Simulation summary

crystal  symmetry  system  method  remark  calculated energy band gap [eV]  expt.
tetragonal Au1 Ge1 In1 O4  I-4, No. 82  keeping the AgInGeO4 lattice  HSE06  doubtful  1.2  -
rhombohedral Bi1 Cd2 O6 Y1  R3, No. 146  -  GW (G₀W₀@r2SCAN)  -  2.6  -
rhombohedral Sb2 Se2 Te1  R3m, No. 160  -  OFR2  -  0.5  -
MgB  R-3m  -  TPSS  -  0.0  -
triclinic Ag1 Au1 Br2 Cl2  P-1, No. 2  -  TASK  -  0.7  -
ScInAl2N4  P2/m  +2% biaxial strain in the (001) plane  MS2  -  2.2  -
orthorhombic Ba1 Ge1 Li2 S2 Se2  Fmm2, No. 42  -  AM05  -  1.7  -
rhombohedral B1 Ga3 P4  R3m, No. 160  uniaxial strain ∥ [0001]: +2%, transverse dimensions constant  GW (G₀W₀@HSE06)  -  1.9  -
monoclinic Hf3 O8 Sr2  C2/m, No. 12  -  HISS+SOC  -  6.8  -
rhombohedral La2 N1 Sn1  R-3m, No. 166  keeping the Y2SnN lattice  BEEF-vdW  -  0.0  -
Co2RhNi3Mg6  Immm  -  HSEsol  -  0.0  -
scheelite LaNbO4  -  biaxial ε∥ = -0.8%, (001) plane  PBEsol  -  4.2  unstrained LaNbO4 (monoclinic fergusonite, C2/c): band gap 4.35 eV (powder, UV-vis diffuse reflectance)